Simulation summary

| Formula | Symmetry | Functional | Remark | Theoretical bandgap [eV] | measured |
|---|---|---|---|---|---|
| LaZnSbO | P4/nmm | hybrid DFT (HSE06) | - | 0.59 | - |
| KRbSe | Pnma | r2SCAN+rVV10 | - | 2.56 | - |
| HgI$_{4}$Li$_{2}$ | I$\bar{4}$ | hybrid DFT (HSE06) | - | 3.14 | - |
| MgTi2Rh2Sn2 | I-42d | hybrid DFT (HSE06) | - | 1.14 | - |
| GaITe | Pnnm | r2SCAN+D4 | - | 1.88 | - |
| LaBiOS2 | P21/m | r2SCAN+rVV10 | - | 1.02 | LaBiOS2 (layered BiS2-type, P4/nmm): band gap = 1.1 eV (ceramic, 300 K, ultraviolet photoemission) |
| AgBr$_{4}$Pr | P3 | hybrid DFT (HSE06) | 4f levels left out | 3.99 | - |
| Ho$_{3}$O$_{7}$Ta | C222$_{1}$ | GW (G₀W₀@r2SCAN) | 4f levels left out | 5.75 | - |
| TlZnMoO4(OH) | Pnma | r2SCAN+rVV10 | - | 3.20 | - |
| Ca(OH)Cl | P63mc | hybrid DFT (HSE06) | - | 6.98 | - |
| double perovskite Ba$_{2}$BiLuO$_{6}$ | - | hybrid DFT (HSE06) | - | 3.43 | - |
| GeScZr$_{2}$ | Cmcm | DFT (PBEsol) | - | 0.00 | - |